| Compound | Space group | Case | Theory | Remark | Calculated band gap [eV] | experiment |
|---|---|---|---|---|---|---|
| HfAuIn | Cmcm | (001) surface plane, 8.4 Å thick film | hybrid DFT (HSE06) | - | 0.00 | - |
| Ni2InSn2 | - | thin film exposing the (100) face, ~9 Å thick ({100} of the parent tetragonal lattice), outermost Sn replaced by Si | hybrid DFT (HSE06) | - | 0.00 | - |
| Sr2Zn3As2O2 | I4/mmm | (100) surface plane, 6.1 Å thick film | hybrid DFT (HSE06) | - | 1.00 | - |
| BaAg2GeS4 | I222 | - | hybrid DFT (HSE06) | - | 1.67 | BaAg2GeS4 (tetragonal, I-42m): band gap = 2.12 eV |
| K2PuCl6 | C2/m | (110) surface plane, 11.7 Å thick film | LDA+U | - | 2.00 | - |
| YRhAl4Ge2 | R-3m | (11-20) surface plane, 8.2 Å thick film | HSEsol | - | 0.00 | - |
| Cd6Se4TeS | C222 | - | DFT (LDA) | - | 0.29 | - |
| FeRuPd2Ni4B4 | Amm2 | - | BEEF-vdW | - | 0.00 | - |
| W7Ni6 | R-3m | (10-11) surface plane, 8.1 Å thick film | hybrid DFT (HSE06) | - | 0.00 | - |
| Hf2TaNi | P4/mmm | - | hybrid DFT (HSE06) | - | 0.00 | - |
| Ni2P2O7 | C2/m | (110) surface, 14.9 Å film | hybrid DFT (HSE06) | not the ground state | 4.40 | - |
| Fr2KAlCl6 | Fm-3m | - | hybrid DFT (HSE06) | - | 5.99 | - |
| Zr2Sn2FeCo | P42_12 | - | DFT (r2SCAN) | - | 0.00 | - |
| MgY3Ir2 | P4/mmm | (110) surface, 9.8 Å film | DFT-PBEsol | - | 0.00 | - |
| epsilon-InSe | P-6m2 | sheet, 2 layers | r2SCAN+D3(BJ) | - | 1.49 | InSe (P-6m2): optical gap = 1.9 eV (film, 2 layers, 300 K, photoluminescence) |
| Ba2Pt4InSn | P-3m1 | (10-10) surface, 4.0 Å film | hybrid DFT (HSE06) | - | 0.00 | - |